Computed values

We ran DFT (PBEsol) on moncheite (platinum ditelluride) (-0.5% uniaxial strain along [11-20]) and found that its V/N is 24.2 Å^3/atom. When unstrained PtTe2 (P-3m1) is measured, the volume is 24.43 Å³/atom (diffraction).
When Sr2ZnN2 (space group C2/m, No. 12) is calculated with optB88-vdW, the V/N is 19.2 Å^3/atom. Measurements on Sr2ZnN2 (I4/mmm) find a volume of 19.24 Å³/atom (diffraction).
When Mn3WB8 (space group Fmmm, No. 69) is calculated with DFT (PBEsol), the V/N is 7.8 Å^3/atom.
When Sr2Cu2ZnO2S2 (space group I4/mmm, No. 139) is calculated with DFT (r2SCAN), the V/N is 15.7 Å^3/atom.
We ran DFT (r2SCAN) on ZrV4W (space group F-43m, No. 216) (at 9 GPa) and found that its V/N is 14.5 Å^3/atom.
We ran DFT (PBEsol) on RaSnF6 (space group R-3, No. 148) and found that its V/N is 15.5 Å^3/atom.
When Zn6HgS6Se (space group R3m, No. 160) is calculated with hybrid DFT (HSE06), the V/N is 21.2 Å^3/atom.
When yttrium sulfide fluoride (space group Pnma, No. 62) (-2% biaxial strain in the (001) plane) is calculated with PET-MAD-S 1.6 (machine-learned potential), the V/N is 19.9 Å^3/atom. As measured, unstrained YSF (P63/mmc) has a volume of 19.88 Å³/atom (diffraction).